According to DFT-HSE06, Ni$_{3}$ZnF$_{8}$ (R-3) has a highest Γ-point phonon frequency without LO–TO splitting (HSE06) of 452 cm^-1, an IR intensity of the strongest mode (HSE06) of 1116 km/mol per formula unit, a volume-normalised total infrared band strength at the HSE06 level of 21.44 km/mol per Å³, a fraction of the total IR intensity in the strongest line (HSE06) of 42 % and a position of the strongest IR peak (HSE06) of 338 cm^-1. At the DFT-HSE06 level, ZnAg$_{4}$P$_{12}$ (P2$_{1}$) (temperature: 300) shows a κ$_{ph}$ at 300 K along the most thermally conductive direction, from the BTE at the HSE06 level of 1.46 W/m·K, a HSE06-BTE average κ$_{lat}$ at 300 K with no isotope scattering of 1.09 W/m·K, a four-phonon scattering fraction for heat-carrying phonons at 300 K (BTE, HSE06) of 18.3 %, a mean free path above which phonons carry half of the heat at 300 K (Boltzmann transport, HSE06) of 27.7 nm, a lattice thermal conductivity κ$_{a}$ at 300 K (Boltzmann transport, HSE06 hybrid functional) of 0.67 W/m·K and a lattice thermal conductivity along the b axis at 300 K from the Boltzmann transport equation with HSE06 of 1.23 W/m·K. According to DFT-r2SCAN, LiPrO2 (P21/c) has a total (electronic + ionic) dielectric constant used for polaron modeling of 16.9. At the DFT-r2SCAN level, alpha-V$_{3}$S shows a cell volume per atom of 12.5 Å^3/atom. In the lab, V3S (I-42m) shows a volume of 12.86 Å³/atom (diffraction). According to derived from displacements and Berry phases for the dielectric response (r2SCAN+U), VTiGdSrO$_{6}$ (P2$_{1}$) has an average polar-mode frequency ⟨ω⟩ of 161 cm^-1. According to ensemble Monte Carlo (on r2SCAN's valleys corrected by HSE06), BeLiP (R3m) has a relative decrease in electron velocity between the peak-velocity field and twice that field of 11 %, a maximum electron drift velocity of 1.57 10⁷ cm/s, a field strength at which the electron drift velocity rises to 90% of its maximum of 150 kV/cm, a Monte Carlo electron mobility along the field of 350 cm² V⁻¹ s⁻¹, an average electron energy at 100 kV/cm of 0.074 eV and an average electron transit velocity for the first 50 nm traveled in a 100 kV/cm field of 1.18 10⁷ cm/s. According to DFT-r2SCAN, TiNb2 (P-3m1) has a heat of formation of 0.01 eV/atom. According to DFT-r2SCAN, SrRbCs$_{2}$SiS$_{4}$Br (P2$_{1}$/c) has a heat of formation of -1.68 eV/atom. At the DFT-HSE06 level, Bi12SiO20 (I-4) shows a heat of formation of -1.26 eV/atom. According to DFT-r2SCAN, HfTa2N2 (R-3m) has a bulk modulus of 287 GPa. According to DFT-r2SCAN, In$_{6}$SnO$_{14}$H$_{7}$ (P1) has a heat of formation of -1.53 eV/atom. According to Boltzmann equation in r2SCAN, LaMnSbO (P4/nmm) (temperature: 300) (remark: without scattering by spins) has a directionally averaged lattice thermal conductivity κ$_{L}$ at 300 K from the r2SCAN phonon BTE of 6.25 W/m·K, a lattice thermal conductivity along the least conductive direction at 300 K (r2SCAN) of 3.56 W/m·K and a maximum-to-minimum directional phonon thermal conductivity ratio at 300 K from the r²SCAN functional of 2.1. According to DFT-HSE06, Bi$_{2}$SnZnCs$_{4}$Te$_{2}$ (C2) has a heat of formation of -0.64 eV/atom. At the r2SCAN+rVV10 level, SrHgO2 (R-3m) shows a heat of formation of -1.88 eV/atom. At the r2SCAN+U with independent particles and r2SCAN+U's gap level, FeCuSm$_{2}$O$_{6}$ (P2$_{1}$/c) shows a polarization anisotropy of the absorption onset of 0.08 eV, an IPA optical dielectric constant of 10.40, an optical absorption coefficient α at 589 nm of 19.97 per μm and a theoretical maximum solar cell efficiency for a film 50 nm thick of 16.3 %. According to DFT-r2SCAN, the (100) surface of Sc4Pt4Sb3Te (P-43m) has a surface energy γ of 1.15 J m⁻².